Calculated properties

According to SevenNet-0 (machine-learned potential), Au$_3$Ag$_2$In$_2$Sn$_2$ [Imm2, orthorhombic] (remark: without LO-TO splitting) has a top optical phonon of 136 cm⁻¹.
At the GGA-PBEsol level, MgCdCu$_2$O$_4$ [Pm, monoclinic] (remark: doubtful: the cell may not be fully relaxed) shows a mean distance to the nearest neighbour of 1.970 Å, a shortest distance from Mg to its first shell of neighbours of 1.976 Å and a longest distance from Mg to its first shell of neighbours of 1.995 Å.
At the GGA-PBE level, CaMn$_2$Pb$_2$ [I4/mmm, tetragonal] (spins alternating (110) planes) shows a net moment of 0.00 μB per atom.
At the GGA-PBE level, Pb2ScNbO6 [P4/mmm] shows a calculated smallest direct gap of 1.477 eV. In the lab, Pb2ScNbO6 (alloy, Pm-3m) shows a band gap of 3.2 eV (optical absorption edge).
According to PBE+D3(BJ), ZnSiAsSb [R3m, rhombohedral] (+1% biaxial strain in the (0001) plane) has a calculated band gap of 0.00 eV.
At the SevenNet-0 (machine-learned potential) level, MgPbO2 [P4mm] (at 3 GPa) shows a volume of 16.4 Å³ per atom.
According to GGA-PBEsol, zinc-blende AlAs [F-43m] (+1.5% uniaxial strain along [111]) has a lattice constant a of 5.698 Å, a density of 3.659 g/cm³, a mean distance to the nearest neighbour of 2.463 Å, a shortest distance from As to its first shell of neighbours of 2.463 Å, a longest distance from As to its first shell of neighbours of 2.480 Å and a mean transverse strain of -0.309 %. In experiments on unstrained AlAs (zincblende, F-43m), a = 5.66 Å (291 K) and the density is 3.76 g/cm³.
According to GGA-PBE, SiGe [Ama2] (+3% shear strain between [001] and [010]) has a calculated band gap of 0.28 eV. In experiments on Si0.5Ge0.5 (alloy, amorphous), the optical gap is 1.45 eV (film, hydrogenated a-Si,Ge:H, about 50 at.% Ge, glow discharge, Tauc plot).
According to GGA-PBEsol, CsNaPb$_2$F$_6$ [R3, rhombohedral] has a volume of 19.4 Å³ per atom.
According to GGA-PBEsol, RbSbO$_2$ [C2/c, monoclinic] (on the lattice of CsSbO2) has a mean distance to the nearest neighbour of 2.219 Å and a mean distance from the Rb site to its 6 nearest neighbours of 3.157 Å.
According to rev-vdW-DF2, GePbC$_2$ [P$\bar{6}$m2, hexagonal] has a bulk modulus of 60 GPa.
At the GGA-PBE level, NbMoSSe$_3$ [P3m1, trigonal] shows a density of states within about 0.2 eV of the Fermi level of 0.452 states/eV per atom.
According to GGA-PBE, Mn2SeSO8 [Amm2] (+2% biaxial strain in the (001) plane) has a volume of 13.5 Å³ per atom.
At the GGA-PBE level, Ba$_3$CdF$_8$ [Pm$\bar{3}$m, cubic] shows a density of 5.063 g/cm³, a mean distance to the nearest neighbour of 2.529 Å, a lattice constant a of 6.054 Å and a mean distance from the Ba site to its 8 nearest neighbours of 2.671 Å.
According to GGA-PBEsol, LaAuIn [P-62m] has a volume of 24.5 Å³ per atom. When it is measured, the volume is 24.79 Å³/atom (diffraction).
According to WC, Zr$_3$Si$_3$N$_8$ [R$\bar{3}$m, rhombohedral] has a calculated band gap of 0.94 eV.
At the PET-OMAD-S+D3(BJ) (machine-learned potential) level, ScGaAl$_2$N$_4$ [P$\bar{4}$2m, tetragonal] shows a volume of 11.4 Å³ per atom.
At the GGA-PBEsol level, rhombohedral Sb [R-3m] shows a bulk modulus of 45 GPa. As measured, it has a bulk modulus of 38.3 GPa (298 K).
At the GGA-PBEsol level, Cr$_2$Se$_3$ [R$\bar{3}$, rhombohedral] (+2.25% uniaxial strain along [0001], other dimensions held) shows a net moment of 0.00 μB per atom.
At the AM05 level, tausonite (SrTiO$_3$) shows a lowest optical phonon at the zone centre (negative if imaginary) of -87.99 cm⁻¹.
At the GGA-PBE level, a sheet of TiSeTe (on the lattice of HfSeTe) (remark: doubtful) shows a work function of 4.95 eV.
According to GGA-PBE, HfO$_2$ [Pbca, orthorhombic] has a lattice constant a of 5.173 Å, a lattice constant b of 5.317 Å, a lattice constant c of 10.18 Å, a density of 9.985 g/cm³, a mean distance to the nearest neighbour of 2.103 Å and a shortest distance from Hf to its first shell of neighbours of 2.060 Å. In the lab, it shows a = 5.06, b = 10.017, c = 5.228 Å (diffraction, on the paper's own axes). In the lab, HfO2 (tetragonal, P42/nmc) shows a density of 10.01 g/cm³ (theoretical density).
According to GGA-PBEsol, SnSi$_2$Ge$_3$ [P3m1, trigonal] (-1% uniaxial strain along [0001]) has a mean transverse strain of 0.194 %.
According to PW91, Sc2AlN3 [P-3m1] has a calculated band gap of 0.37 eV.
At the PET-OMat-S (machine-learned potential) level, MgZnSc4Se8 [F-43m] shows a volume of 24.8 Å³ per atom.
At the rigid-ion Morse (force field) level, Sr2ZrSnO6 [Amm2] (remark: doubtful) shows a bulk modulus of 168 GPa.
At the GGA-PBE level, a sheet of FeCrO4 (+3% uniaxial strain in its plane, at right angles to a shortest lattice vector, other dimensions held) shows a work function of 6.99 eV.
At the GGA-PBEsol level, PdF$_2$ [P4$_2$/mnm, tetragonal] (on the lattice of NiF2) shows a mean distance to the nearest neighbour of 1.932 Å and a mean distance from the Pd site to its 6 nearest neighbours of 2.001 Å.
According to GGA-PBE, a sheet of InI has a calculated smallest direct gap of 2.160 eV.
According to r²SCAN, Mg$_2$CdZnSe$_4$ [P4/mmm, tetragonal] (-0.75% biaxial strain in the (110) plane) has a lattice constant a of 5.496 Å, a lattice constant c of 5.469 Å, a density of 5.452 g/cm³, a mean distance to the nearest neighbour of 2.734 Å, a shortest distance from Se to its first shell of neighbours of 2.734 Å and a longest distance from Se to its first shell of neighbours of 2.748 Å.
According to MACE-MPA-0 (machine-learned potential), Ti$_2$NbVO$_8$ [Cmm2, orthorhombic] (at 6 GPa) has a volume of 10.9 Å³ per atom.
According to PET-OMAD-S (machine-learned potential), SbGaPAs [R3m] (remark: without LO-TO splitting) has a top optical phonon of 341 cm⁻¹.